Experiment gives AuVS2 (P63/mmc) at ambient pressure a volume of 16.49 Å³/atom (diffraction). AuVS2 (#166) (under an applied pressure of 20 GPa) was studied in r2SCAN meta-GGA, where its atomic volume equals 14.6 Å³ per atom.
In4BSb2As3 (#160) was studied in PET-OMAD-S (machine-learned potential), where its atomic volume equals 27.7 Å³ per atom.
Within PET-MAD-S 1.6 (machine-learned potential), CaIn2As (P4/mmm) is found to have an atomic volume of 24.5 Å³ per atom.
Ti5Cu6Al (#71) was studied in r2SCAN+rVV10, where its atomic volume equals 13.9 Å³ per atom.